First-principles data

## tetragonal ZnCd$_2$S$_3$ [I$\bar{4}$m2, tetragonal]
Stillinger-Weber (force field) results
elastic stiffness constant C$_{44}$: 34.31 GPa
Poisson's ratio from the Hill-averaged bulk and shear moduli: 0.282
longitudinal sound velocity v$_l$ (polycrystalline): 4.997 km s⁻¹
polycrystalline shear wave velocity: 2.753 km s⁻¹
Debye temperature from elastic wave velocities: 321.3 K

## monoclinic Zn$_2$GeSiN$_4$ [Pc, monoclinic], +0.75% (001) biaxial strain
r²SCAN+D3(BJ) results
calculated band gap: 3.11 eV

## tetragonal ordered AlP$_{0.75}$As$_{0.25}$ [I$\bar{4}$2m, tetragonal]
MACE-MPA-0 (machine-learned potential) results
Voigt–Reuss–Hill shear modulus: 43.20 GPa
VRH-averaged elastic modulus E: 112.5 GPa
elastic stiffness constant C$_{11}$: 130.5 GPa
elastic stiffness constant C$_{12}$: 76.95 GPa
elastic stiffness constant C$_{13}$: 76.97 GPa
elastic stiffness constant C$_{33}$: 128.9 GPa

## orthorhombic Re$_3$B [Cmcm, orthorhombic]
PBEsol results
density of states within about 0.2 eV of the Fermi energy: 0.555 states/eV per atom

## trigonal Zn$_2$NCl [P3m1, trigonal]
PET-MAD-S 1.6+D3(BJ) (machine-learned potential) results
remark: without LO-TO splitting
ω$_{max}$(Γ): 639 cm-1

## trigonal ZnCd$_2$MgO$_4$ [P3m1, trigonal]
revPBE results
calculated smallest direct gap: 0.523 eV

## 6H-SiC [P63mc], started as P63mc
PET-MAD-S 1.6 (machine-learned potential) results
ΔE (vs. R3m phase): -1.25 meV/atom

## Au5Sb [R32]
PBE results
V/N: 19.2 Å^3/atom

## GeZrO4 [P-4m2], on the lattice of HfZrO4
HSE03 results
calculated band gap: 1.18 eV

## BiSbSe3 [R3m]
PBEsol+D3 results
incompressibility: 52 GPa

## CuScO2 [P63/mmc], on the lattice of CuGaO2
HSE06 results
calculated band gap: 3.40 eV
measured: unstrained CuScO2 (phase not stated): optical gap 3.3 eV

## NiAs-type TiAs [P6$_3$/mmc, hexagonal], +1.6% (0001) biaxial strain
LDA results
V/N: 17.0 Å^3/atom

## Nb3CoNi4Si4 [Pm]
PBE results
remark: doubtful: it includes the strain energy of another functional's geometry
ΔH$_f$: -0.60 eV/atom

## Zr2N2O [I4/mmm]
PBE+U results
remark: doubtful
hole eff. mass (directional harmonic avg.): 0.726 m0

## tetragonal PdO$_2$ [P4$_2$/mnm, tetragonal], external pressure of 4 GPa
PBE results
density of states within about 0.2 eV of the Fermi energy: 0.809 states/eV per atom

## orthorhombic PtZrSi$_2$ [Pmn2$_1$, orthorhombic], -1.2% (001) biaxial strain
MACE-MPA-0 (machine-learned potential) results
strain energy: 3.505 meV/atom
mean in-plane normal stress in the tension-positive convention: -3.005 GPa

## tetragonal SnTi$_2$PbO$_6$ [P4mm, tetragonal]
PBEsol results
V/N: 13.0 Å^3/atom

## α-cristobalite GeO2 [P41212]
HSE06@PBE results
calculated band gap: 5.28 eV
measured: GeO2 (rutile, P42/mnm): band gap 4.68 eV (10 K, optical absorption)

## hcp Ti, +1% (0001) biaxial strain
MEAM (force field) results
lowest zone-centre optic mode frequency (negative when imaginary): 135.1 cm-1

## wurtzite CdTe
Stillinger-Weber (force field) results
V/N: 34.4 Å^3/atom
measured: CdTe (F-43m): volume 34.01 Å³/atom (diffraction)

## rhombohedral Sc$_4$C$_2$Ge [R3m, rhombohedral]
rev-vdW-DF2 results
density of states within about 0.2 eV of the Fermi energy: 0.497 states/eV per atom

## orthorhombic SnSe [Pnma, orthorhombic], +0.75% [001]/[100] shear strain
LDA results
calculated band gap: 0.45 eV
measured: SnSe (Pnma): band gap 0.92 eV (single crystal, grown by chemical vapour transport)

## chalcopyrite InCuS$_2$
PBEsol results
V/N: 20.8 Å^3/atom
measured: volume 21.22 Å³/atom (diffraction)

## ReMoSe$_4$, 2D sheet
PBE results
a-axis lattice constant: 3.243 angstrom
b: 5.786 angstrom
average nearest-neighbor distance: 2.523 angstrom
vertical distance between the top and bottom atoms: 3.576 angstrom
shortest center-to-vertex distance in the Mo coordination polyhedron: 2.541 angstrom
largest Mo–ligand distance in the first coordination shell: 2.607 angstrom